## AcIBr2 (space group P2_1/m, no. 11)
rev-vdW-DF2 results
ΔH_f: -1.98 eV atom⁻¹

## K3Fe2Cl9 (space group P-3m1, no. 164)
r2SCAN+U+rVV10 results
ΔH_f: -1.59 eV atom⁻¹

## La6NiBr10 (space group P-1, no. 2)
r2SCAN+rVV10 results
ΔH_f: -1.85 eV atom⁻¹

## BeMnAlO4 (space group Pnma, no. 62)
r2SCAN+U results
ΔH_f: -2.79 eV atom⁻¹

## MnB2O4 (space group I422)
r2SCAN+U results
ΔH_f: -2.35 eV atom⁻¹

## FeNiP (space group P-62m, no. 189)
PBE results
ΔH_f: -0.48 eV atom⁻¹

## CsLiZn3Se4 (space group R3m, no. 160)
r2SCAN results
ΔH_f: -1.01 eV atom⁻¹

## GdAgTl (space group P6_3/mmc, no. 194)
PBE results
ΔH_f: -0.31 eV atom⁻¹

## sodium lutetium sulfide (NaLuS2) (space group R-3m, no. 166)
rev-vdW-DF2 results
ΔH_f: -1.92 eV atom⁻¹

## BaHgTe2 (space group Pnma, no. 62)
r2SCAN+rVV10 results
ΔH_f: -1.13 eV atom⁻¹

## Na4NpO5 (space group I4/m, no. 87)
PBE results
ΔH_f: -2.21 eV atom⁻¹
experimental value: formation enthalpy -2300 kJ/mol (298.15 K, solution calorimetry)

## KCuFe2O4 (space group Pc, no. 7)
r2SCAN results
ΔH_f: -1.45 eV atom⁻¹

## Na4Cu3MnO10(O2) (space group P1, no. 1)
r2SCAN results
ΔH_f: -1.10 eV atom⁻¹

## RbAuO (space group I4/mmm)
r2SCAN+rVV10 results
ΔH_f: -0.93 eV atom⁻¹

## La2GeI2 (space group R-3m, no. 166)
rev-vdW-DF2 results
ΔH_f: -1.30 eV atom⁻¹

## MnVTe2 (space group P-3m1, no. 164)
r2SCAN results
ΔH_f: -0.59 eV atom⁻¹

## Rb2KMnF6 (space group I4/m, no. 87)
r2SCAN+U results
ΔH_f: -3.00 eV atom⁻¹

## rubidium tetrachloroferrate(III) (RbFeCl4) (space group P2_1, no. 4)
r2SCAN+U+rVV10 results
ΔH_f: -1.50 eV atom⁻¹

## tavorite LiMg(SO4)F
HSE06 results
ΔH_f: -2.32 eV atom⁻¹

## chromium(II) orthosilicate (Cr2SiO4) (space group Fddd, no. 70)
r2SCAN+U results
ΔH_f: -2.38 eV atom⁻¹

## NaCrBr3 (space group Pnma, no. 62)
HSE06+D3 results
ΔH_f: -1.39 eV atom⁻¹

## Cs2SrPb (space group Fm-3m, no. 225)
r2SCAN+rVV10 results
ΔH_f: 0.08 eV atom⁻¹

## KFe2P4 (space group I4/mmm, no. 139)
r2SCAN results
ΔH_f: -0.33 eV atom⁻¹

## MgNiP2S6 (space group C2/m)
r2SCAN+rVV10 results
ΔH_f: -0.66 eV atom⁻¹

## SrRh3Sn2 (space group P6/mmm, no. 191)
r2SCAN results
ΔH_f: -0.60 eV atom⁻¹

## sodium tetraiodoaluminate (NaAlI4) (space group Pnma, no. 62)
r2SCAN+rVV10 results
ΔH_f: -1.01 eV atom⁻¹

## K4(CO3)(O2) (space group P2_1, no. 4)
r2SCAN results
ΔH_f: -1.60 eV atom⁻¹

## Fe2InCrS6 (space group C2/c, no. 15)
r2SCAN results
ΔH_f: -0.63 eV atom⁻¹

## NaPbP2Se6 (space group R3, no. 146)
r2SCAN results
ΔH_f: -0.43 eV atom⁻¹

## SrLa2Se4 (space group P2/m, no. 10)
HSEsol results
ΔH_f: -2.21 eV atom⁻¹

## Y2PdPt5 (space group P4/mmm, no. 123)
PBE results
ΔH_f: -0.97 eV atom⁻¹

## CaHfO2(OH)2 (space group P2_1/c, no. 14)
r2SCAN+rVV10 results
ΔH_f: -2.69 eV atom⁻¹